According to MACE-MPA-0 (machine-learned potential), Ti2CuGa in I4/mmm has a formation energy of -0.30 eV/atom.
According to PET-OMAD-S (machine-learned potential), α-ThSi2-type lanthanum disilicide in I4_1/amd has a formation energy of -0.62 eV/atom. Experiment gives LaSi2 (I41/amd) a formation enthalpy of -183 kJ/mol (298 K).
At the r2SCAN level, B1 lead monoselenide shows a formation energy of -0.68 eV/atom. In the lab, it shows a formation enthalpy of -100 kJ/mol (clausthalite, 298.15 K).
According to PET-OMAD-S (machine-learned potential), TaGeSi in I4mm has a formation energy of -0.35 eV/atom.
According to vdW-DF-C09, CaSiF6 in Fm-3m has a formation energy of -3.69 eV/atom. Experiment gives CaSiF6 (tetragonal) a formation enthalpy of -2824 kJ/mol (298.15 K).
According to PBEsol, the Cu-Rh-Al compound CuRhAl2 in P4/mmm has a formation energy of -0.65 eV/atom.
At the rSCAN level, Li2CuSb (lithium copper antimonide) in P6_3/mmc (remark: doubtful: it includes the strain energy of another functional's geometry) shows a formation energy of -0.48 eV/atom.
According to PBEsol, Hf2VN3 (hafnium vanadium nitride) in P-3m1 (remark: doubtful) has a formation energy of -1.60 eV/atom.
At the PBEsol level, the Rh-Cu-Al compound RhCuAl4 in I422 shows a formation energy of -0.44 eV/atom.
At the LDA level, the Ni-Rh-Al compound NiRhAl2 in P4/mmm shows a formation energy of -0.91 eV/atom.
According to PBE+D3(BJ), lithium fluoride has a formation energy of -3.04 eV/atom. Experiment gives LiF (Fm-3m) a formation enthalpy of -616.9 kJ/mol (298 K, NIST-JANAF thermochemical tables).
According to MACE-MPA-0 (machine-learned potential), LiAuGe (lithium gold germanide) in P6_3/mmc has a formation energy of -0.38 eV/atom.
According to PBEsol, In2BAs2Sb in I-4m2 has a formation energy of 0.25 eV/atom.
At the PBEsol level, ScGaAl2N4 (scandium gallium aluminum nitride) in P-42m shows a formation energy of -1.25 eV/atom.
According to PBE, ScTaO4 in I-4m2 (remark: doubtful: it includes the strain energy of another functional's geometry) has a formation energy of -3.19 eV/atom.
According to r2SCAN, rock-salt ScBi in Fm-3m (remark: doubtful: it includes the strain energy of another functional's geometry) has a formation energy of -0.86 eV/atom.
According to WC, WHfC2 (tungsten hafnium carbide) in P-6m2 has a formation energy of -0.30 eV/atom.
According to SCAN, LiAsF6 in R-3 (remark: doubtful: it includes the strain energy of another functional's geometry) has a formation energy of -2.53 eV/atom.
According to PBEsol, ilmenite-type MgGeO3 in R-3 has a formation energy of -2.27 eV/atom. Experiment gives MgGeO3 (phase not stated) a formation enthalpy of -1208.3 kJ/mol (298 K).
At the PW91 level, the Ca-Pt compound CaPt5 in P6/mmm shows a formation energy of -0.56 eV/atom.
At the PET-MAD-S 1.6 (machine-learned potential) level, zincblende mercury(II) telluride shows a formation energy of -0.21 eV/atom. As measured, it has a formation enthalpy of -7.6 kcal/mol, or -0.165 eV/atom (298 K).
According to PBE, NbSiC2 in P63mc (remark: doubtful: it includes the strain energy of another functional's geometry) has a formation energy of 0.10 eV/atom.
According to PBE, hexagonal cadmium(II) telluride has a formation energy of -0.46 eV/atom. In experiments on CdTe (F-43m), the formation enthalpy is -92.5 kJ/mol (single crystal, 298 K).
According to PBEsol, NaLiNb2O6 (sodium lithium niobium oxide) in R3 has a formation energy of -2.62 eV/atom.
At the PBE level, rocksalt barium monosulfide shows a formation energy of -2.10 eV/atom. Experimentally, it has a formation enthalpy of -111.2 kcal/mol, or -2.411 eV/atom (291 K).
At the LAK level, SiGe in Pmma shows a formation energy of 0.03 eV/atom.
According to SCAN, SnSi3O8 in Immm has a formation energy of -2.56 eV/atom.
At the r2SCAN level, NbWGeSi3 in P4mm shows a formation energy of -0.29 eV/atom.
According to r2SCAN, SnSi3 (tin silicide) in R3m has a formation energy of 0.14 eV/atom.
At the optB88-vdW level, calcium disilicide in I4/mmm shows a formation energy of 0.01 eV/atom. When CaSi2 (6-layer polytype, R-3m) is measured, the formation enthalpy is -113.4 kJ/mol, or -0.3918 eV/atom (powder, 298 K, Knudsen effusion mass spectrometry and microbalance).
According to SCAN, AlBNSb in R3m (remark: doubtful: it includes the strain energy of another functional's geometry) has a formation energy of -0.26 eV/atom.
According to r2SCAN, TiTaSi2 (titanium tantalum silicide) in R-3m has a formation energy of -0.28 eV/atom.